BaMgPd2Al2 (P-3m1)
functional: PET-MAD-S 1.6 (machine-learned potential)
remark: without LO-TO splitting
ω_max(Γ): 305 cm^-1

MgCdSn2P2As2 (No. 1), +3% uniaxial strain along [100]
functional: r2SCAN
frequency of the lowest Γ-point optical mode (negative values denote imaginary frequencies): 62.02 cm^-1

Zn2AlGa3O8 (R-3m)
functional: HSE06
theoretical E_g (direct): 4.881 eV

KHCl2 (No. 166)
functional: BEEF-vdW
remark: doubtful
directionally averaged hole effective mass (harmonic mean): 2.164 m_0

Sb5AsP6 (No. 157)
functional: r2SCAN+D3(BJ)
D_calc: 4.490 g cm⁻³
average nearest-neighbor distance ⟨d_NN⟩: 2.502 Å
lattice constant a: 6.359 Å
unit-cell parameter c: 9.183 Å
mean interatomic distance between arsenic and its 3 nearest neighbouring atoms: 2.382 Å
mean interatomic distance between antimony and its 3 nearest neighbouring atoms: 2.568 Å

Hf3ZrTi2Au3Cu3 (No. 35)
functional: rev-vdW-DF2
theoretical VBM–CBM gap: 0.00 eV

Fr2Rb2Cu3AgTe4 (Cm)
functional: PET-MAD-S 1.6 (machine-learned potential)
formation enthalpy: -0.69 eV per atom

Ba2VSbO6 (Fm-3m)
functional: r2SCAN
formation enthalpy: -2.57 eV per atom

Ca2OTe (No. 129)
functional: r2SCAN
D_calc: 4.025 g cm⁻³
average nearest-neighbor distance ⟨d_NN⟩: 2.512 Å
lattice constant a: 4.517 Å
unit-cell parameter c: 9.050 Å
average distance from the Ca site to its first coordination shell: 2.341 Å

Cs2TlCl3 (Immm), -0.75% biaxial strain in the (001) plane
functional: PET-OMAD-S+D3(BJ) (machine-learned potential)
volume: 35.4 Å^3/atom

LaSc3S4 (No. 221)
functional: PBEsol
longitudinal sound speed in the polycrystalline material: 6.089 km/s
shear sound speed (polycrystalline): 3.252 km/s
elastic-constant Debye temperature T_D: 402.3 K

Ca2Se3 (I41md)
functional: r2SCAN
frequency of the lowest Γ-point optical mode (negative values denote imaginary frequencies): -26.44 cm^-1

hexagonal Ni3In
functional: HSE06
remark: doubtful; without LO-TO splitting
ω_max(Γ): 339 cm^-1

LaPdMnGe2 (No. 119), -1% biaxial strain in the (110) plane
functional: AM05+SOC
electronic DOS in a window of about ±0.2 eV centered on the Fermi energy: 0.494 states/eV per atom
largest on-site spin moment: 3.438 Bohr magnetons
largest single-atom μ_orb (magnitude): 0.013 Bohr magnetons

Sr2Rh3Zn (R-3m)
functional: PBEsol
electronic DOS in a window of about ±0.4 eV centered on the Fermi energy: 0.899 states/eV per atom

In2B3P3As2 (No. 160)
functional: PBEsol
electronic DOS in a window of about ±0.2 eV centered on the Fermi energy: 0.270 states/eV per atom

Ca2Au (No. 139)
functional: optB88-vdW
unscreened plasma energy averaged over polarisation directions: 4.890 eV
free-carrier plasma energy in the ab plane: 4.857 eV
Drude plasma energy ħω_p along the c axis: 4.956 eV
orientationally averaged ρλ figure of merit: 13.94 10⁻¹⁶ Ω m²
ρλ perpendicular to the c-axis: 13.65 10⁻¹⁶ Ω m²
ρ_0λ along c: 14.57 10⁻¹⁶ Ω m²

SbNS2Cl6 (Immm)
functional: PET-OMat-S+D3(BJ) (machine-learned potential)
remark: without LO-TO splitting
ω_max(Γ): 1496 cm^-1

CuAu-ordered GaAlN2 (P-4m2), at 16 GPa
functional: LDA
volume: 10.0 Å^3/atom

hexagonal HfB2, +2% uniaxial strain along [1-100], other dimensions held
functional: rSCAN
electronic DOS in a window of about ±0.2 eV centered on the Fermi energy: 0.094 states/eV per atom
strain energy per atom: 7.309 meV/atom
uniaxial stress σ (positive in tension): 11.67 GPa

Mg2PbHgTe4 (No. 156)
functional: TASK
effective mass of electrons: 0.19 m_0

NbZrW (No. 74)
functional: PET-MAD-S 1.6 (machine-learned potential)
remark: without LO-TO splitting
ω_max(Γ): 325 cm^-1

PbNb2O6 (No. 12)
functional: r2SCAN
volume: 14.9 Å^3/atom
experiment: PbNb2O6 (R3m): volume = 13.62 Å³/atom (diffraction)

SrCa2Se3 (P-3m1)
functional: M11
theoretical VBM–CBM gap: 7.40 eV